Calculated properties

Al6BeO10 (P21/c) | BEEF-vdW, with its ensemble's spread | formation energy from the elements: -3.00 eV atom⁻¹; vs experiment: Al6BeO10 (phase not stated): formation enthalpy = -1344.9 kcal/mol, or -3.4306 eV/atom (298 K)
chalcopyrite AlCuSe2, using the r²SCAN-relaxed structure | LC-ωPBE | calculated minimum direct band gap: 6.93 eV; vs experiment: band gap = 2.67 eV (295 K)
cubic In2O3 | r2SCAN | volume per atom: 13.1 Å3/atom; vs experiment: volume = 12.94 Å³/atom (diffraction)
D022 Al3V (I4/mmm) | AM05 | volume per atom: 14.4 Å3/atom